When tetragonal KLaCr<sub>2</sub>O<sub>6</sub> (No. 123) (under an applied pressure of 4 GPa) is calculated with GGA-PBE, the relative volume change is -2.155 %.
When Al4O5 (Cmcm) (at 5 GPa) is calculated with GGA-PBEsol, the a-axis length is 2.977 Å, the lattice constant b is 10.02 Å, the cell length c is 11.98 Å, the ρ is 3.494 g cm⁻³, the ⟨d<sub>NN</sub>⟩ is 1.812 Å and the minimum first-shell distance around Al is 1.752 Å.
We ran DFT-LDA on hexagonal MgY<sub>2</sub>S<sub>4</sub> (No. 187) (with the lattice vectors of MgY<sub>2</sub>Se<sub>4</sub>) and found that its computed smallest valence-to-conduction band gap at the same k-point is 1.874 eV.
We ran DFT-LDA on rhombohedral B<sub>2</sub>CS (No. 160) (under an applied pressure of 4.5 GPa) and found that its direction-averaged hole mass m<sub>h</sub> (harmonic mean) is 0.385 m_e.
When orthorhombic ordered Hf<sub>0.25</sub>Ti<sub>0.75</sub>O<sub>2</sub> (No. 65) is calculated with GFN1-xTB (tight binding), the mean atomic volume is 10 Å³ per atom.
We ran r²SCAN on monoclinic TiMnSi<sub>2</sub> (No. 4) (remark: doubtful: it includes the strain energy of another functional's geometry) and found that its E<sub>f</sub> is -0.3 eV atom⁻¹.
When trigonal Sc<sub>2</sub>GaN<sub>3</sub> (No. 164) (under an applied pressure of 3 GPa) is calculated with GGA-PBE, the mean atomic volume is 11 Å³ per atom.
When rock-salt ZrN (ε_[001] = -0.75%, uniaxial) is calculated with MACE-MPA-0 (machine-learned potential), the mean atomic volume is 12 Å³ per atom. Experiment gives unstrained ZrN (Fm-3m) a volume of 11.99 Å³/atom (diffraction).
When monoclinic GeSi<sub>5</sub> (No. 6) is calculated with GGA-PBEsol, the direction-averaged hole mass m<sub>h</sub> (harmonic mean) is 0.200 m_e.
When tetragonal Sr<sub>2</sub>HfMnO<sub>6</sub> (No. 123) (under an applied pressure of 15 GPa) is calculated with GGA-PBEsol (remark: not the ground state; doubtful), the near-Fermi-level density of states (DOS, window half-width ≈ 0.2 eV) is 0.099 states/eV per atom and the spin polarization near the Fermi level is 99.54 %.
We ran GGA-PBE on K2RuMoO6 (P4/mmm) and found that its near-Fermi-level density of states (DOS, window half-width ≈ 0.2 eV) is 0.348 states/eV per atom, its polycrystalline shear modulus in the Voigt-Reuss-Hill approximation is 106.4 GPa, its Hill-averaged Young's modulus is 264.3 GPa, its elastic stiffness coefficient c<sub>11</sub> is 347.5 GPa, its elastic stiffness coefficient c<sub>12</sub> is 108.7 GPa and its elastic stiffness coefficient c<sub>13</sub> is 72.12 GPa.
When rhombohedral Mn<sub>2</sub>NiAuAs<sub>2</sub> (No. 160) (with the lattice vectors of Mn<sub>2</sub>NiAuSb<sub>2</sub>) is calculated with GGA-PBE, the computed band-gap energy is 0.0 eV.
When monoclinic Ca<sub>2</sub>Bi<sub>2</sub>O<sub>5</sub> (No. 14) is calculated with GGA-PBEsol, the direction-averaged hole mass m<sub>h</sub> (harmonic mean) is 0.866 m_e.
When Hf2CN (C2/m) (P-3m1 order) is calculated with GGA-PBE, the a-axis length is 16.63 Å, the lattice constant b is 3.201 Å, the cell length c is 5.517 Å, the ρ is 12.99 g cm⁻³ and the ⟨d<sub>NN</sub>⟩ is 2.297 Å.
When TaMo (Cmmm) is calculated with GGA-PBE (remark: without LO-TO splitting), the highest-frequency Γ mode without LO–TO splitting is 215 1/cm.
We ran PBE+D3(BJ) on CuZnCl4 (P-4m2) and found that its E<sub>f</sub> is -0.8 eV atom⁻¹.
We ran GGA-PBEsol on monoclinic ordered Ta<sub>1.5</sub>Nb<sub>0.5</sub>C (No. 8) and found that its mean atomic volume is 14 Å³ per atom.
We ran GGA-PBEsol on CuAu-ordered Ga<sub>0.5</sub>Al<sub>0.5</sub>N (No. 115) (+3% (110) biaxial strain) and found that its E<sub>strained</sub> − E<sub>unstrained</sub> is 14.76 meV/atom and its average in-plane stress (tensile positive) is 7.035 GPa.
When monoclinic GeSiN<sub>2</sub>O (No. 8) (-1.5% strain along the [100] axis, no transverse cell relaxation) is calculated with DFT-LDA, the computed band-gap energy is 3.5 eV.
When rhombohedral ordered Ga<sub>0.5</sub>Al<sub>1.5</sub>O<sub>3</sub> (No. 148) is calculated with MACE-MPA-0+D3(BJ) (machine-learned potential), the E − E(R3 ordering) is 3.477 meV/atom.
We ran GGA-PBEsol on tetragonal Co<sub>2</sub>Cu<sub>2</sub>Al (No. 139) and found that its computed band-gap energy is 0.0 eV.
When hexagonal ordered Hf<sub>0.5</sub>Zr<sub>0.5</sub> (No. 187) (under an applied pressure of 3 GPa) is calculated with GGA-PBE, the a-axis length is 3.185 Å, the cell length c is 5.083 Å, the ρ is 10.03 g cm⁻³, the ⟨d<sub>NN</sub>⟩ is 3.137 Å, the minimum first-shell distance around Zr is 3.137 Å and the longest Zr–X distance (X = first-shell neighbor) is 3.185 Å.
When monoclinic ordered Cd<sub>0.5</sub>Zn<sub>0.5</sub>Te (No. 8) is calculated with PBE0@PBE, the computed smallest valence-to-conduction band gap at the same k-point is 2.286 eV.
When FeB-type TiSi (+1.5% (010) biaxial strain) is calculated with GGA-PBEsol, the longest Ti–X distance (X = first-shell neighbor) is 2.784 Å and the strain component in the direction normal to (010) is -1.046 %.
We ran GGA-PBEsol on WRe7 (Pmmm) and found that its near-Fermi-level density of states (DOS, window half-width ≈ 0.2 eV) is 0.810 states/eV per atom.
When orthorhombic Ca<sub>3</sub>In<sub>2</sub>Sb<sub>4</sub> (No. 58) is calculated with SevenNet-0 (machine-learned potential), the E<sub>f</sub> is -0.7 eV atom⁻¹.
When trigonal ordered Cd<sub>0.5</sub>Zn<sub>0.5</sub>O (No. 156) is calculated with GGA-PBE, the E<sub>f</sub> is -1.2 eV atom⁻¹.
When Li (Fm-3m) is calculated with AM05, the bulk modulus B<sub>0</sub> is 12 GPa. Experiment gives Li (Im-3m) a bulk modulus of 11.1 GPa (polycrystal, 295 K, ultrasonic pulse-echo).
We ran GGA-PBE on rhombohedral Ti<sub>2</sub>Si<sub>3</sub>C<sub>5</sub> (No. 160) (+1.5% (0001) biaxial strain) and found that its strain component in the direction normal to (0001) is -0.734 %.
We ran PBE0@PBE on cubic BaCaYBiO<sub>6</sub> (No. 216) and found that its computed smallest valence-to-conduction band gap at the same k-point is 4.376 eV.
We ran GLLB-SC on tetragonal CsPb<sub>2</sub>Cl<sub>5</sub> and found that its computed smallest valence-to-conduction band gap at the same k-point is 6.287 eV.
We ran GGA-PBE on Ge2Si3C5 (P3m1) (+1.5% biaxial strain in the (0001) plane) and found that its strain component in the direction normal to (0001) is -0.294 %.